DFT results

1. In8La2Rh [P4/mmm]: PBEsol volume 24.4 A^3/atom; vs lab value: volume = 24.77 Å³/atom (293 K, diffraction)
2. HgZnSTe [P3m1], +0.75% biaxial strain in the (0001) plane: revPBE volume 29.8 A^3/atom
3. V3S2 [R32]: PBE volume 14.4 A^3/atom
4. Pb2Se3Sn2Te [P4/mmm]: r2SCAN volume 29.9 A^3/atom